Hf2ZrNbO8 (space group I-42m, No. 121) by MACE-MPA-0 (machine-learned potential) => mean atomic volume 11.4 A^3/atom
Na6CSe (space group P-6m2, No. 187) by PET-OMat-S (machine-learned potential) (remark: without LO-TO splitting) => maximum zone-center phonon frequency (no LO-TO splitting) 313 cm-1
CSi5 (space group P-3m1, No. 164) by GFN1-xTB (tight binding) => mean atomic volume 18.3 A^3/atom
CdZnSSe (space group Pmm2, No. 25), under biaxial strain of +0.75% in the (100) plane by Stillinger-Weber (force field) => mean atomic volume 24.0 A^3/atom
CdS5 (space group Pmn21) by PBE+D3(BJ) => mean atomic volume 27.8 A^3/atom
CuAl4 (space group C2/m), at 10 GPa by LDA => mean atomic volume 13.5 A^3/atom
Rb2Ni3S4 (space group Fmmm, No. 69) by GGA-PBEsol => mean atomic volume 21.6 A^3/atom
Pt2S2SeTe (space group P3m1, No. 156) by PBE+D3(BJ) => E_f 0.03 eV per atom
W3Ti2Si4 (space group C2/m, No. 12), using the W3Zr2Si4 cell parameters by GGA-PBE => calculated band gap E_g 0.00 eV
HfSe2, sheet by PW91 => hole effective mass m_h* harmonically averaged over directions 0.181 m_e, average in-plane Young's modulus of the sheet 66.13 N/m
Sc2InAlO6 (space group R3) by WC => mean atomic volume 11.1 A^3/atom
PbReSe4 (space group P3m1, No. 156), pressure: 1.5 GPa by MS2 => electronic density of states near the Fermi level (within about 0.2 eV) 0.704 states/eV per atom, near-E_F spin polarization 23.01 %, maximum spin magnetic moment on a single atom 0.776 μ_B
SrC2N2S2 (space group C2/c, No. 15), -0.8% uniaxial strain parallel to [010] by GGA-PBEsol => lattice parameter a 9.967 Å, b lattice parameter 6.466 Å, unit cell dimension c 8.026 Å, calculated density 2.617 g/cm3, mean nearest-neighbor separation 1.520 Å, shortest center-to-vertex distance in the C coordination polyhedron 1.188 Å [observed: SrC2N2S2 (C2/c): a = 9.855, b = 6.629, c = 8.196 Å (diffraction, on the paper's own axes)]
TaNbC2 (space group P-6, No. 174), pressure: 8 GPa by PET-MAD-S 1.6 (machine-learned potential) => mean atomic volume 11.9 A^3/atom
NaLiPd6 (space group C2/m, No. 12) by LDA (remark: doubtful: it includes the strain energy of another functional's geometry) => E_f -0.07 eV per atom
Fe3CoPt3Ni5 (space group Pmm2, No. 25), under biaxial strain of +2% in the (001) plane by GGA-PBE => calculated band gap E_g 0.00 eV
MgZn3O4 (space group I-42m) by GGA-PBEsol => electron band mass 0.20 m_e
Na6SbBi (space group P-6m2, No. 187), under uniaxial strain of +1% in the [1-100] direction, other dimensions fixed by r²SCAN => calculated minimum direct energy gap 0.535 eV
V10Sn3Si3 (space group P-62m, No. 189), using the V10Ge3Si3 cell parameters by r²SCAN => mean nearest-neighbor separation 2.404 Å, average nearest-neighbor distance at the 11-coordinate Sn site 2.639 Å
CsO (space group Immm, No. 71), under biaxial strain of +2% in the (100) plane by GGA-PBEsol => calculated minimum direct energy gap 1.773 eV
Ta3VC4 (space group Pm-3m, No. 221), using the Hf3VC4 cell parameters by GGA-PBEsol (remark: doubtful) => net magnetic moment μ 0.03 μB per atom
ZrSi3O8 (space group Fmm2, No. 42), under biaxial strain of +3% in the (100) plane by GGA-PBEsol (remark: doubtful) => hole effective mass m_h* harmonically averaged over directions 1.767 m_e
InGa2PBi2 (space group I-4m2, No. 119), -1% uniaxial strain parallel to [100] by GGA-PBEsol => unit cell dimension c 18.89 Å, calculated density 6.675 g/cm3, mean nearest-neighbor separation 2.613 Å, shortest center-to-vertex distance in the Ga coordination polyhedron 2.472 Å, longest Ga–X distance (X = first-shell neighbor) 2.705 Å, mean transverse strain ε_trans 0.360 %
La2RuAlO6 (space group Fm-3m, No. 225) by GGA-PBEsol => E_f -2.74 eV per atom
RuCo (space group R-3m, No. 166) by MACE-MPA-0 (machine-learned potential) (remark: not the ground state) => relative energy E_rel (reference: P3m1 structure) 67.98 meV atom⁻¹
VFe2Si (space group Fm-3m) by SCAN => mean atomic volume 10.8 A^3/atom [observed: volume = 11.15 Å³/atom (diffraction)]
La2Zr2O7 (space group Fd-3m, No. 227), under uniaxial strain of +4.5% in the [001] direction, other dimensions fixed by r²SCAN (remark: doubtful) => electron band mass 0.99 m_e
Ga6PAs2Sb3 (space group Pm, No. 6) by PET-MAD-S 1.6 (machine-learned potential) => mean atomic volume 25.3 A^3/atom
PtTiN2 (space group R-3m, No. 166) by SevenNet-l3i5 (machine-learned potential) (remark: doubtful: it relaxed to a cell whose proportions differ from the given one's by over 8%) => E_f -0.19 eV per atom
Ba2TiSnO6 (space group P4/mmm, No. 123), under biaxial strain of +1% in the (001) plane by r²SCAN => strain component in the direction normal to (001) -0.650 %
BiSb3S6, atomically thin sheet by GGA-PBEsol (remark: doubtful) => hole effective mass m_h* harmonically averaged over directions 0.633 m_e
As2Se3, atomically thin sheet by SevenNet-l3i5 (machine-learned potential) => E_f -0.11 eV per atom